{"formula": "EuMnSbF", "sg": "Pmmn, No. 59", "case": "pressurized to 4.5 GPa", "xc": "DFT (PBEsol)", "distance from F to its farthest first-shell neighbor [Å]": 2.455, "(V − V0)/V0 [%]": -6.477}
{"formula": "B6Si", "sg": "R-3m, No. 166", "xc": "DFT (r2SCAN)", "density of states within about 0.4 eV of the Fermi energy [states/eV per atom]": 0.098}
{"formula": "2H-Si", "case": "[0001] axis strained by +1%, remaining dimensions unchanged", "xc": "GFN1-xTB (tight binding)", "energy difference ΔE with respect to the unstrained lattice [meV atom⁻¹]": 1.151, "stress along the uniaxial loading direction (positive for tension) [GPa]": 1.651}
{"formula": "Mg2CdZn2Te5", "sg": "I-4m2, No. 119", "xc": "OFR2", "electron effective mass [m_0]": 0.14}
{"formula": "ZnCd3O2S2", "sg": "C2", "xc": "r2SCAN+D3(BJ)", "electron effective mass [m_0]": 0.12}
{"formula": "Ba2MgTe2Cl2", "sg": "I4/mmm", "xc": "DFT (PBEsol)", "electron effective mass [m_0]": 0.43}
{"formula": "Pt3Al", "sg": "Fm-3m, No. 225", "xc": "SCAN", "volume [Å³/atom]": 14.8}
{"formula": "CsKBaMnBr6", "sg": "P3m1", "xc": "DFT-LDA", "remark": "doubtful: it includes the strain energy of another functional's geometry", "excess enthalpy over a mechanical mixture of P-3m1 Cs2BaMnBr6 and P-3m1 K2BaMnBr6 [meV atom⁻¹]": 0.911}
{"formula": "Sr2Sb2O2S3", "sg": "C2/m", "xc": "PBEsol+D3", "theoretical minimum direct band gap [eV]": 1.060, "experiment": "Sr2Sb2O2S3 (P21/c): band gap = 2.44 eV (powder, diffuse reflectance)"}
{"formula": "B4PAsSb2", "sg": "Pmm2, No. 25", "xc": "PET-MAD-S 1.6 (machine-learned potential)", "B0 [GPa]": 127}
{"formula": "Na2YAgI6", "sg": "R3, No. 146", "xc": "DFT (r2SCAN)", "c44 [GPa]": 4.37, "Poisson's ratio (Voigt–Reuss–Hill average)": 0.321, "polycrystalline P-wave velocity [km/s]": 2.126, "aggregate shear-wave velocity VS [km/s]": 1.091, "θD from elastic constants [K]": 107.0}
{"formula": "RbYTe2", "sg": "R-3m, No. 166", "xc": "DFT (PBEsol)", "orientationally averaged effective hole mass (harmonic average) [m_0]": 0.317, "G_Hill [GPa]": 17.84, "E_VRH [GPa]": 44.66, "c11 [GPa]": 55.51, "c12 [GPa]": 15.50}
{"formula": "TaAuAl", "sg": "P63/mmc, No. 194", "xc": "hybrid DFT (HSE06)", "remark": "without LO-TO splitting", "maximum zone-center phonon frequency (no LO-TO splitting) [cm^-1]": 332}
{"formula": "ScAuO2", "sg": "P63/mmc, No. 194", "case": "under biaxial strain of -1% in the (0001) plane", "xc": "LAK", "theoretical band-gap energy [eV]": 2.27}
{"formula": "ReMo2Mn", "sg": "F-43m", "xc": "AM05", "remark": "not the ground state", "theoretical band-gap energy [eV]": 0.00}
{"formula": "In4Al2N5As", "sg": "P3m1, No. 156", "xc": "PET-MAD-S 1.6 (machine-learned potential)", "c44 [GPa]": 42.81, "Poisson's ratio (Voigt–Reuss–Hill average)": 0.331, "Vickers hardness (empirical model) [GPa]": 7.389, "polycrystalline P-wave velocity [km/s]": 5.761, "aggregate shear-wave velocity VS [km/s]": 2.894, "θD from elastic constants [K]": 386.8}